TaRh2B4 [Immm], -0.75% uniaxial strain along [001] by SevenNet-0 (machine-learned potential) (remark: doubtful: it relaxed to a cell whose proportions differ from the given one's by over 8%) -> softest optical mode frequency at q = 0 (negative if unstable) -171.1 cm⁻¹
CrSn2 [I4/mmm] by r2SCAN meta-GGA -> a-axis length 3.493 Å, c lattice constant 9.118 Å, crystal density 8.640 g cm⁻³, average nearest-neighbor distance ⟨dNN⟩ 2.824 Å, mean interatomic distance between tin and its 14 nearest neighbouring atoms 3.100 Å
gallium sesquioxide [P63/mmc] by r2SCAN meta-GGA -> structural energy difference relative to the C2/m form 82.11 meV per atom
YScGa2N4 [C2/m] by GGA-PBEsol -> softest optical mode frequency at q = 0 (negative if unstable) 113.0 cm⁻¹, ε∞ (isotropic average) 8.976, orientationally averaged refractive index in the long-wavelength limit 2.996
silver thioaluminate [P-4m2] by CAM-B3LYP -> average volume per atom 21.5 Å^3/atom [lab value: AgAlS2 (P3m1): volume = 18.14 Å³/atom (diffraction)]
TiPdIrAu [I-4m2] by SevenNet-0 (machine-learned potential) -> polycrystalline shear modulus in the Voigt-Reuss-Hill approximation 41.49 GPa, polycrystalline Young's modulus (Hill) 116.5 GPa, C11 239.0 GPa, C12 194.3 GPa, C13 182.9 GPa, C33 218.2 GPa
ScGe2NbO8 [I-4] by r2SCAN meta-GGA -> theoretical minimum direct energy gap 3.415 eV
SrNiSi [P4/nmm], -1% biaxial strain in the (001) plane by r2SCAN meta-GGA -> average volume per atom 23.3 Å^3/atom
W2ZnO4 [Fd-3m] by GGA-PBEsol (remark: without LO-TO splitting) -> highest optical phonon frequency at Γ 754 cm⁻¹
BeCuAgSnTe4 [I-4] by PET-OMat-S (machine-learned potential) -> ΔHf -0.19 eV per atom
CaWSe4 [I41/a] by GGA-PBEsol -> hole effective mass (harmonic mean over directions) 0.871 m_e, polycrystalline shear modulus in the Voigt-Reuss-Hill approximation 9.85 GPa, polycrystalline Young's modulus (Hill) 27.13 GPa, C11 62.51 GPa, C12 30.83 GPa, C13 29.14 GPa
Y3AlN [Pm-3m] by GGA-PBEsol (remark: without LO-TO splitting) -> highest optical phonon frequency at Γ 434 cm⁻¹